Calculated properties

1. hexagonal MnCsBr3 in No. 194: AM05 m_spin(Mn) 4.32 μB; vs experiment: ordered moment = 3.5 μB (CsNiCl3 type, for Mn, 4.5 K)
2. tetragonal CdTl4I6 in No. 128: revTPSS mean atomic volume 37.2 Å^3/atom; vs experiment: volume = 37.19 Å³/atom (293 K, diffraction)